Calculated properties

With GGA-PBE, we obtain for Ga₆AlSb₇ [R3m] (uniaxial [0001] strain of +0.8%) a volume of 30.2 Å³/atom.

With HSE06@PBE, we obtain for PbNb₂O₆ [R3] (-0.5% (0001) biaxial strain) a theoretical Eg (direct) of 4.628 eV.

With revTPSS, we obtain for CsCl-type IrAl (remark: doubtful) a DOS within ~0.2 eV of EF of 0.250 states/eV per atom.

Calculations on HfWSi₄ [Amm2] with GGA-PBEsol (remark: doubtful: it includes the strain energy of another functional's geometry) yield an enthalpy of formation of -0.30 eV atom⁻¹.

Calculations on GeSi₉ [I4̄] (in the unit cell of SnSi₉) with revPBE (remark: doubtful) yield a conduction-band effective mass of 0.27 m_0.

With GW (G0W0 from PBEsol), we obtain for cubic perovskite SrTiO₃ a theoretical Eg (direct) of 3.634 eV. When it is measured, the smallest direct gap is 3.75 eV (perovskite, ellipsometry).

With GGA-PBEsol, we obtain for ErS₂ [P4/nmm] an a of 3.744 angstrom, a c lattice constant of 7.949 angstrom, a density of 6.897 g/cm3 and a mean NN distance of 2.705 angstrom.

With SCAN, we obtain for Ru₂PdPtSi₂ [P6̄m2] a DOS within ~0.2 eV of EF of 0.538 states/eV per atom.

With revPBE+D3(BJ), we obtain for a free-standing 2D crystal of SnMgO₂ (remark: doubtful) a conduction band minimum below the vacuum level of 1.08 eV.

With RPBE, we obtain for CuPt-ordered InGaSb₂ a density of states at the Fermi level of 0.007 states/eV per atom.

Calculations on Ca₅OS₄ [I4/mmm] with MACE-MPA-0 (machine-learned potential) yield a Hill-averaged shear modulus GH of 39.47 GPa, a Young's modulus (Voigt–Reuss–Hill average) of 96.16 GPa, a second-order elastic constant C11 of 106.1 GPa, a second-order elastic constant C12 of 38.52 GPa, a second-order elastic constant C13 of 23.41 GPa and a second-order elastic constant C33 of 129.3 GPa.

With GGA-PBE, we obtain for In₂BAs₃ [P3m1] (+2% (0001) biaxial strain) a DOS within ~0.2 eV of EF of 0.071 states/eV per atom, an E_strain of 6.117 meV per atom and an average in-plane stress (tensile positive) of 2.002 GPa.

With DFT-LDA, we obtain for Al₂TeSe [P3m1] a volume of 26.7 Å³/atom.

With r2SCAN meta-GGA, we obtain for Sc2InN3 [P-3m1] (on the lattice of Sc2GaN3) a conduction-band effective mass of 0.53 m_0.

With MACE-MPA-0 (machine-learned potential), we obtain for Mn₃NiN [P4̄m2] (remark: doubtful) a Hill-averaged shear modulus GH of 98.46 GPa, a Young's modulus (Voigt–Reuss–Hill average) of 226.4 GPa, a highest zone-center phonon frequency of the computed cell of 702.2 cm⁻¹, a VRH Poisson's ratio of 0.150, an aggregate compressional wave velocity VP of 5.658 km/s and a speed of sound (shear waves, polycrystal) of 3.631 km/s.

Calculations on Pb₄SnSe₃Te₂ [Cm] with GGA-PBE yield a volume of 31.7 Å³/atom.

Calculations on ZrSiO₄ [Cmmm] (in the unit cell of TiSiO₄) with PET-MAD-S 1.6 (machine-learned potential) (remark: without LO-TO splitting) yield a top zone-centre optical mode of 1015 cm⁻¹. As measured, unstrained ZrSiO4 (zircon, tetragonal, I41/amd) has a highest zone-centre phonon of 1008 cm⁻¹ (Raman spectroscopy).

Calculations on Hf₃SSe₅ [P3m1] (external pressure of 4 GPa) with r2SCAN+rVV10 (remark: without LO-TO splitting) yield a top zone-centre optical mode of 323 cm⁻¹.

With HSE06 hybrid DFT, we obtain for ZrS2 [P42/nmc] a theoretical Eg (direct) of 1.737 eV.

Calculations on TlLuTe₂ [R3̄m] (in the unit cell of TlSbTe₂) with GGA-PBEsol (remark: without LO-TO splitting) yield a top zone-centre optical mode of 130 cm⁻¹.

With r2SCAN meta-GGA, we obtain for Mn3BN3 [P4/mmm] (on the lattice of Zn3BN3) a net spin moment of 1.83 Bohr magnetons per atom.

Calculations on HgNi2P2O8 [Fddd] with PBE+U yield a net spin moment of 0.00 Bohr magnetons per atom.

With GGA-PBEsol, we obtain for CsCuTiN₂ [P4̄m2] a harmonic average of the effective mass of holes over crystal directions of 1.286 m_0.

With PBE+D3(BJ), we obtain for Te-I (remark: without LO-TO splitting) a top zone-centre optical mode of 127 cm⁻¹. In experiments on it, the highest zone-centre phonon is 144 cm⁻¹ (crystalline tellurium (helical chains), Raman spectroscopy).

Calculations on ThGeTe [I4/mmm] with PET-MAD-S 1.6 (machine-learned potential) yield an enthalpy of formation of -1.19 eV atom⁻¹.

Calculations on YSc2In2N5 [R-3m] (-1% biaxial strain in the (0001) plane) with GGA-PBE yield an a of 3.298 angstrom, a c lattice constant of 40.04 angstrom, a density of 6.321 g/cm3, a mean NN distance of 2.312 angstrom, a min. N–1NN distance of 2.270 angstrom and a longest N–neighbour distance in the first coordination sphere of 2.359 angstrom.

With SevenNet-0 (machine-learned potential), we obtain for CdZnSnO₄ [Pmma] (remark: without LO-TO splitting) a top zone-centre optical mode of 632 cm⁻¹.

Calculations on MnCrGa₂ [Fm3̄m] with BLYP yield a DOS within ~0.2 eV of EF of 0.645 states/eV per atom, an avg. Fermi velocity vF of 3.536 10⁵ m/s, a spin polarization around the Fermi energy of -51.70 % and a largest local magnetic moment (spin contribution) of 2.203 Bohr magnetons.

Calculations on Mo₂SSe₃ [P3m1] with PET-OMAD-S (machine-learned potential) (remark: doubtful: it includes the strain energy of another functional's geometry) yield an enthalpy of formation of -0.77 eV atom⁻¹.

Calculations on Ru₂RhNi [P2/m] (external pressure of 5 GPa) with GGA-PBE yield a volume of 13.1 Å³/atom.

Calculations on SiO2 [I4/mmm] with GGA-PBE yield a theoretical Eg (direct) of 5.398 eV. Measurements on SiO2 (P42/mnm) find an optical gap of 8.75 eV (single crystal, 290 K, optical absorption threshold).

With GGA-PBEsol, we obtain for Ti₄C₃ [R3̄m] (in the unit cell of Al₄C₃) a mean NN distance of 2.002 angstrom and a ⟨d⟩ from the Ti site to its 4 NNs of 2.058 angstrom.